First-principles data

NiAuAg6In4 (No. 8), +2% isotropic strain within the (010) plane; r²SCAN; volume: 18.6 A^3/atom
Sn3GeO8 (C2/m), +3% biaxial strain in the (010) plane; rigid-ion Morse (force field); volume: 11.8 A^3/atom
Sb2STe2 (No. 160), +1.5% isotropic strain within the (0001) plane; SevenNet-0+D3(BJ) (machine-learned potential); volume: 29.0 A^3/atom
NiAgCu2 (No. 99); r²SCAN; volume: 12.6 A^3/atom
PdNiGeSi (Pmn21), +0.8% biaxial strain in the (001) plane; GGA-PBEsol; volume: 14.0 A^3/atom
Li4Co3OF8 (No. 8), -1% isotropic strain within the (100) plane; SevenNet-0 (machine-learned potential); volume: 9.9 A^3/atom
Mo7CrN8 (No. 156); SevenNet-l3i5 (machine-learned potential); volume: 10.0 A^3/atom
MgSiO3 (No. 44), input structure: Imm2; PBE+D3; volume: 8.8 A^3/atom; vs observed: MgSiO3 (Pbca): volume = 10.42 Å³/atom (diffraction)
PHF2 (P212121), at 1.5 GPa; PET-OMat-S+D3(BJ) (machine-learned potential); volume: 11.6 A^3/atom
CdZnHg2Te4 (No. 111); Stillinger-Weber (force field); volume: 32.4 A^3/atom
In2Ga8As5Sb5 (No. 8); GGA-PBEsol; volume: 26.7 A^3/atom
SnGe2SiO8 (No. 65), ε_[100] = -1%, uniaxial; MACE-MPA-0 (machine-learned potential); volume: 9.9 A^3/atom
cubic BaTiO3 (Pm-3m), at 3 GPa; PET-OMat-S (machine-learned potential); volume: 12.9 A^3/atom; vs observed: BaTiO3 (Pm-3m) at ambient pressure: volume = 12.86 Å³/atom (diffraction)
WTiN (No. 31); GGA-PBEsol; volume: 11.8 A^3/atom
Sc3NiSi3 (C2/m); GGA-PBE; volume: 16.8 A^3/atom
TiWO5 (Pm), at 2.5 GPa; PET-OMat-S (machine-learned potential); volume: 12.2 A^3/atom
Ge5Si3 (No. 156), ε_[1-100] = +3.6%, uniaxial; Tersoff (force field); volume: 22.1 A^3/atom
Pb2SnTiO6 (No. 99), +1% isotropic strain within the (001) plane; MACE-MPA-0 (machine-learned potential); volume: 13.9 A^3/atom
ZnMnTe2 (No. 47), +1.5% isotropic strain within the (010) plane; LDA; volume: 22.0 A^3/atom
ThCr2Si2-type BaRu2As2 (I4/mmm), -1.5% biaxial strain in the (001) plane; GGA-PBE; volume: 21.5 A^3/atom
MoGeSi (No. 107), ε_[110] = +4.5%, uniaxial; PET-OMAD-S (machine-learned potential); volume: 14.5 A^3/atom
InGa3N4 (No. 115); PET-OMat-S+D3(BJ) (machine-learned potential); volume: 12.5 A^3/atom
Ge2STe (No. 123); PET-MAD-S 1.6 (machine-learned potential); volume: 23.6 A^3/atom
ScAg2 (P6/mmm), at 3 GPa; vdW-DF-cx; volume: 18.1 A^3/atom
TiSnSi2O8 (No. 5); MACE-MPA-0+D3(BJ) (machine-learned potential) (remark: doubtful: the cells may differ in a second way, such as a distortion that only some of them made, so their differences needn't come from the stated change); volume: 17.9 A^3/atom
Cs2PdCl4 (P4/mmm); GGA-PBE; volume: 39.2 A^3/atom; vs observed: volume = 36.76 Å³/atom (diffraction)
HfNbV2O8 (No. 3); PET-OMat-S (machine-learned potential); volume: 12.9 A^3/atom
BaSrHfNbO6 (No. 216); r²SCAN; volume: 13.9 A^3/atom
In2GaAlS6 (No. 146), R3 ordered phase, 25% dissimilar pairs; PET-OMAD-S (machine-learned potential); volume: 19.7 A^3/atom
GaBP2 (R3m), -2% biaxial strain in the (0001) plane; GGA-PBE; volume: 15.6 A^3/atom
ZrTi3Si3Ge (Pm); GGA-PBEsol; volume: 15.5 A^3/atom
AlNbO4 (P-1); r²SCAN; volume: 12.1 A^3/atom